When Sb2SiO5 (Cmc21) is calculated with HSE06, the net moment is 0.00 μB per atom.
We ran r²SCAN+rVV10 on orthorhombic perovskite BaHfS₃ and found that its density is 5.62 g/cm³, its energy above competing phases is -28 meV/atom and its cohesive energy is 5.79 eV/atom.
We ran r²SCAN on the (110) surface of AgInS2 (Pna21) (remark: may be polar) and found that its surface energy is 0.46 J/m².
We ran r²SCAN+rVV10 on Mg2Si (Fm-3m) and found that its energy of formation is -0.20 eV per atom. In experiments on it, the formation enthalpy is -0.23 eV/atom.